DFT results

PET-OMAD-S (machine-learned potential) gives RbCdInBr6 (P312) (remark: without LO-TO splitting) a top optical phonon of 185 cm-1.
Measurements on WSi2 (hexagonal, P6222) find a band gap of 0.4 eV (film, from temperature dependence of resistivity, resistivity versus temperature). TASK predicts that hexagonal WSi$_2$ (No. 180) (+1% uniaxial strain along [1-100], other dimensions held) has a theoretical band gap of 0.19 eV.
GGA-PBEsol gives ordered Mg$_{0.5}$Zn$_{0.5}$Se (No. 166) (remark: doubtful: the gap is so narrow that the bands may be inverted) a mean electron mass of 0.22 m_e.
Measurements on Bi2Te3 (R-3m) find a volume of 33.95 Å³/atom (diffraction). rVV10 gives Bi$_2$Te$_3$ (No. 12) a volume of 36.2 Å³/atom.
LDA predicts that Nb$_2$Ta$_2$CN (No. 156) (+2% biaxial strain in the (0001) plane) has a density of states within about 0.2 eV of the Fermi level of 0.397 states/eV per atom, an energy relative to the unstrained cell of 16.49 meV/atom and a mean in-plane stress, positive in tension of 9.651 GPa.
PET-OMat-S (machine-learned potential) gives Zr3TiAg2Cu2 (I4mm) a volume of 18.2 Å³/atom.
r²SCAN gives LaTlTe$_2$ (No. 160) a volume of 38.8 Å³/atom.
SevenNet-0 (machine-learned potential) predicts that Y2AuZnSi2 (P-6m2) has a volume of 20.4 Å³/atom.
PBEsol+SOC predicts that YRhCuZn (F-43m) has a density of states within about 0.2 eV of the Fermi level of 0.571 states/eV per atom and a mean Fermi velocity of 5.557 10⁵ m/s.
HSE gives HfTeCl2 (R3m) an energy of formation of -1.00 eV/atom.
MACE-MPA-0 (machine-learned potential) predicts that PdPt$_2$Co (No. 2) has a highest zone-centre vibration of the computed cell of 217.2 cm⁻¹.
GGA-PBEsol gives CaMn2Sb2 (P21/m) a mean distance from the Sb site to its first shell of neighbours of 2.781 Å.
GFN1-xTB (tight binding) predicts that B$_4$AsP$_3$ (No. 8) has a mean electron mass of 0.57 m_e.
Experimentally, unstrained SiC (P63mc) has a volume of 10.34 Å³/atom (diffraction). LDA gives 2H-SiC (No. 186) (+1.2% uniaxial strain along [1-100]) a volume of 10.3 Å³/atom.
HSE gives AlGa$_2$Ni$_2$ (No. 164) (+0.5% biaxial strain in the (0001) plane) a theoretical band gap of 0.00 eV.
r2SCAN+D3(BJ)+SOC predicts that Zn$_3$Ge (No. 221) has an energy of formation of 0.18 eV/atom.